First-principles data

Q: What does DFT (LDA) give for ScYN$_2$(110) surface in #123 (11.8 Å film)?
A: The VBM depth below vacuum is 3.56 eV.

In experiments on SnCu2S3 (Cc), the ionisation energy is 5.18 eV (powder, photoemission yield spectroscopy).
Task: estimate the DFT-PBE result for monoclinic SnCu$_2$S$_3$(010) surface (17.1 Å film).
Answer: VBM depth below vacuum 4.94 eV

Task: estimate the HSE06@PBE result for the (010) surface of GaAlSb2 in Pmc21 (15.0 Å film).
Answer: VBM depth below vacuum 4.89 eV

Task: estimate the DFT-HSE06 result for a (110) film of TiSnS4 (about 8 Å thick (on the ordered crystal's own axes), with Se for the outermost S).
Answer: VBM depth below vacuum 6.55 eV

Task: estimate the DFT-r2SCAN result for the (100) surface of In5As3Sb2 in I-4m2 (8.9 Å film).
Answer: VBM depth below vacuum 4.83 eV

Q: What does DFT-PBEsol give for a freestanding sheet of Sb$_2$Te$_3$?
A: The VBM depth below vacuum is 4.85 eV.

Q: What does DFT-PBEsol give for a (100)-oriented film of SiO$_2$ (about 8 Å thick, with S for the outermost O)?
A: The VBM depth below vacuum is 6.63 eV.

Q: What does PBE+D3(BJ) give for a freestanding sheet of WSeTe in #164 (1 layer) (remark: doubtful)?
A: The VBM depth below vacuum is 5.25 eV.

As measured, SnS2 (P-3m1) has an ionisation energy of 6.44 eV (single crystal, 300 K, slight surface contamination, possible band bending, XPS).
Task: estimate the optB86b-vdW result for a freestanding sheet of 4H-SnS$_2$ in #186 (1 layer).
Answer: VBM depth below vacuum 6.88 eV

Q: What does HSE06@PBE give for HgCd$_2$S$_2$Se(11-20) surface in #156 (8.5 Å film)?
A: The VBM depth below vacuum is 6.39 eV.

Task: estimate the DFT (LDA) result for RbBr(110) surface in #221 (5.6 Å film).
Answer: VBM depth below vacuum 5.49 eV

Q: What does DFT-PBE give for cubic BN(110) surface (3.8 Å film)?
A: The VBM depth below vacuum is 6.23 eV.

Task: estimate the DFT-PBE result for a freestanding sheet of ordered GeS$_{1.4}$Se$_{0.6}$ (remark: doubtful).
Answer: VBM depth below vacuum 5.77 eV

Q: What does DFT (LDA) give for monoclinic TaLaO$_4$(001) surface (11.4 Å film)?
A: The VBM depth below vacuum is 5.91 eV.

Q: What does PBEsol+D3(BJ) give for a freestanding sheet of Bi$_3$SbSe$_3$Te$_3$ in #6 (2 layers)?
A: The VBM depth below vacuum is 5.17 eV.

When GaSe (P-6m2) is measured, the ionisation energy is 5.4 eV (ultraviolet photoemission in ultrahigh vacuum).
Task: estimate the PBEsol+D3 result for a freestanding sheet of 2H beta-GaSe (1 layer).
Answer: VBM depth below vacuum 5.76 eV

Task: estimate the PW91 result for a sheet of ZrSSe (remark: doubtful).
Answer: VBM depth below vacuum 6.02 eV

Q: What does DFT-r2SCAN give for MgO$_2$(11-20) surface in #166 (6.3 Å film)?
A: The VBM depth below vacuum is 5.01 eV.

Task: estimate the DFT-r2SCAN result for 3C-SiC(110) surface in #216 (15.5 Å film, hydrogen-capped).
Answer: VBM depth below vacuum 5.26 eV

Task: estimate the SCAN result for the (010) surface of Al6P2As3Sb in Cm (6.1 Å film).
Answer: VBM depth below vacuum 5.52 eV

Q: What does DFT-PBEsol give for a freestanding sheet of BiSb$_3$SeS$_3$Te$_2$ (remark: doubtful)?
A: The VBM depth below vacuum is 5.79 eV.

Task: estimate the PBE+D2 result for a freestanding sheet of Sc$_2$Te$_3$ in #166 (2 layers).
Answer: VBM depth below vacuum 5.12 eV

Experimentally, GaN (P63mc) has an ionisation energy of 7.5 eV (p-type; sum of electron affinity and band gap).
Task: estimate the PBEsol+D3 result for the (110) surface of zinc-blende GaN in F-43m (11.1 Å film).
Answer: VBM depth below vacuum 5.72 eV

Q: What does DFT-PBEsol give for CaCl$_2$(111) surface in #225 (7.6 Å film)?
A: The VBM depth below vacuum is 7.34 eV.